Computed values

| crystal | symmetry | system | method | remark | result | lab value |
|---|---|---|---|---|---|---|
| B1 C5 Mo2 Si2 Ta2 | Cm | two solute atoms near each other | MS1 | doubtful: it includes the strain energy of another functional's geometry | defect pairing energy (negative when pairing is favourable) -5.949 eV | - |
| Ga1 O1 P1 S3 | P1 | neutral gallium-site vacancy (VGa), 36 atoms/cell | DD-PBE0 | - | theoretical widest band gap in the vicinity of the Fermi level 2.083 eV; theoretical HOMO-LUMO gap 2.083 eV; net spin magnetic moment per cell 1 Bohr magnetons; maximum site-projected spin moment 0.347 Bohr magnetons | - |
| As1 Sc2 Se1 | P4/mmm | neutral selenium-on-scandium antisite defect (SeSc) (next to 4 As and 2 Se), 32 atoms/cell | LDA | - | N(E) within ~0.4 eV of E_F 0.460 states/eV per atom | - |
| Fe2 Ni3 Pt4 | C2/m | - | r2SCAN | - | a 8.216 angstrom; length of lattice vector b 3.803 angstrom; lattice parameter c 7.914 angstrom | - |
| Mo1 Pt1 Ti1 V1(110) surface | F4̄3m | thickness t = 6.5 Å | r2SCAN | - | N(E) within ~0.2 eV of E_F 0.964 states/eV per atom | - |
| Al16 Pt7 Ti6 | Fm3̄m | silver dopant on a platinum site (AgPt) (site 1 of 2), 1 in every 7 substituted | r2SCAN | - | N(E) within ~0.4 eV of E_F 0.310 states/eV per atom | - |
| ordered Ga₀.₆Al₀.₄As₀.₈Sb₀.₂ | Cm | neutral gallium-site vacancy (VGa) (site 3 of 3), 30 atoms/cell | r2SCAN+D4 | - | theoretical widest band gap in the vicinity of the Fermi level 0.563 eV; theoretical HOMO-LUMO gap 0.000 eV | - |
| Ca1 Cl6 Sb1 Tl1(112̄0) surface | P312 | thickness t = 7.0 Å | mBEEF | doubtful: it includes the strain energy of another functional's geometry | surface energy 0.2 J/m^2 | - |
| Mo1 Nb4(110) surface | I4/m | thickness t = 10.3 Å | r2SCAN | - | vacuum work function 3.7 eV | - |
| HfTaSi2C4 | P3m1 | - | r2SCAN | - | a 3.271 angstrom; lattice parameter c 10.93 angstrom; calculated density 7.604 g/cm³; ⟨d_NN⟩ 1.968 angstrom; smallest interatomic separation 1.881 angstrom | - |
| V5Pd7 | C2/m | (110) surface, 10.3 Å film | r2SCAN | - | vacuum work function 4.6 eV | - |
| Ag1 Ni2 Si1(110) surface | P4/mmm | thickness t = 3.9 Å | HSE06 | - | theoretical electronic band gap 0.0 eV | - |
| scheelite-type LuVO4 | I41/a | - | PET-MAD-S 1.6 (machine-learned potential) | - | mean atomic volume 11 A^3/atom | LuVO4 (I41/amd): volume = 12.80 Å³/atom (298 K, diffraction) |
| HfNiAl | P-62m | (10-10) surface, 5.9 Å film | PBEsol | - | vacuum work function 4.0 eV | - |
| Au1 Pt3 Si4 Sr2 | P4̄m2 | neutral platinum-on-gold antisite defect (PtAu), vs. pure elements, 40 atoms/cell | r2SCAN+SOC | doubtful: it includes the strain energy of another functional's geometry | formation enthalpy -1.0 eV | - |
| Ti4As3 | I-43d | neutral Ti interstitial, 28-atom cell | rMS-RPBEl | - | N(E) within ~0.4 eV of E_F 0.684 states/eV per atom | - |